Compound, Symmetry, System, Functional, Remark, Result, measured
GaSb, -, -0.8% biaxial strain in the (001) plane, PET-OMAD-S (machine-learned potential), -, lowest Γ-point phonon frequency excluding acoustic modes (imaginary reported as negative) 216.2 cm⁻¹, -
monoclinic C6H16ClIN2Zn, No. 15, at 1 GPa, r2SCAN+D3(BJ), -, volume 9.8 Å³ per atom, "C6H16ClIN2Zn (C2/c) at ambient pressure: volume 10.90 Å³/atom (100 K, diffraction)"
rhombohedral Zr2IrRu3, No. 166, -, N12, doubtful: it includes the strain energy of another functional's geometry, formation enthalpy -0.45 eV/atom, -
monoclinic BaSr2O3, No. 12, -, r2SCAN+D4, -, volume 18.4 Å³ per atom, -
cubic Ne, No. 229, at 2 GPa, rVV10, doubtful: two programs disagree under rVV10, volume 14.5 Å³ per atom, -
orthorhombic Ca2VO4, No. 55, spins alternating (010) planes, r2SCAN, -, calculated smallest direct gap 1.203 eV, -
tetragonal MnCo2Ga3, No. 123, -, PBEsol, -, density of electronic states g(E) within roughly 0.2 eV on either side of the Fermi level 0.435 states/eV per atom; spin polarisation of the electronic states near the Fermi level -6.89 %; largest atomic spin magnetic moment 2.325 μB, -
tetragonal Ca4Fe4P4CN3, No. 107, -, r2SCAN, -, density of electronic states g(E) within roughly 0.4 eV on either side of the Fermi level 0.392 states/eV per atom, -
orthorhombic Ru2Co3Rh, No. 25, -, r2SCAN, doubtful: two programs disagree under PBEsol, net spin moment 1.17 μB per atom, -
Ga3NSb2, P3m1, -, OFR2, -, formation enthalpy 0.11 eV/atom, -
Li3TaO4, I-43m, -, r2SCAN+SOC, -, volume 9.3 Å³ per atom, Li3TaO4 (C2/c): volume 9.39 Å³/atom (diffraction)
orthorhombic SrSn3Ti4O12, No. 38, at 16 GPa, PBEsol, -, directionally averaged hole effective mass (harmonic mean) 0.473 m_e, -